Computed values

[PBEsol] InGaO3 (#8), -2% uniaxial strain along [010]: me* = 0.18 m₀
[mBJ] CdZn4S5 (P3m1): me* = 0.39 m₀
[r2SCAN] cubic perovskite CsCdF3 (#221): me* = 0.42 m₀
[TASK] Pb2SSe (P3m1): me* = 0.27 m₀
[AM05] Pb2ZrHfO6 (#123), on the lattice of Pb2ZrTiO6: me* = 0.26 m₀
[r2SCAN] Y2O3 (#167): me* = 0.52 m₀
[PBE+U] Pb2TiZrO6 (#124): me* = 0.29 m₀
[r2SCAN] MgCu2SiSe4 (Pmn21), -4.5% uniaxial strain along [100], other dimensions held: me* = 0.18 m₀
[PBEsol] zinc-blende Si0.5Ge0.5, -2% uniaxial strain along [111] (remark: doubtful: the gap is so narrow that the bands may be inverted): me* = 0.27 m₀
[TPSS] InGa3Se2S2 (#156): me* = 0.14 m₀
[LDA] InGa2Al2As5 (#44) (remark: doubtful: the gap is so narrow that the bands may be inverted): me* = 0.02 m₀
[r2SCAN+D3(BJ)] Lu4C2TeSe (#160): me* = 0.39 m₀
[PBEsol] ordered Sn0.5Si0.5O2 (#65), at 3 GPa: me* = 0.28 m₀
[PBE] In2GaAlO6 (#187), +4.5% shear strain between [0001] and [11-20]: me* = 0.22 m₀
[SCAN] TaVO5 (P21/m) (remark: doubtful): me* = 3.32 m₀
[PBEsol] SnZrO3 (#221): me* = 0.24 m₀
[LDA] Al3PAs2 (#44) (remark: doubtful): me* = 0.34 m₀
[r2SCAN] wurtzite InP (P63mc), +4.5% uniaxial strain along [0001], other dimensions held: me* = 0.06 m₀; vs observed: InP (P63mc): electron mass = 0.078 m_e (nanostructure, along c, magneto-photoluminescence up to 29 T)
[PBE] ZrHf2O6 (#21): me* = 0.63 m₀
[PBE] Sc2InAl2N5 (#166): me* = 0.42 m₀
[r2SCAN] Zn2SSe (P3m1): me* = 0.17 m₀
[PW91] ordered Ga0.5Al0.5As (#8), +0.8% uniaxial strain along [100]: me* = 0.07 m₀
[PBEsol] Cs2PtC2 (P-3m1), +4.5% uniaxial strain along [0001], other dimensions held: me* = 0.42 m₀
[LDA] Sc2Ge2Se5 (P-3m1): me* = 0.23 m₀